How well do first-principles methods describe C18H12F4MnN2O6 (P-1)?

Volume
- lab: 10.73 Å³/atom (291 K, diffraction)
- calculated, r²SCAN+rVV10: 9.65 Å³/atom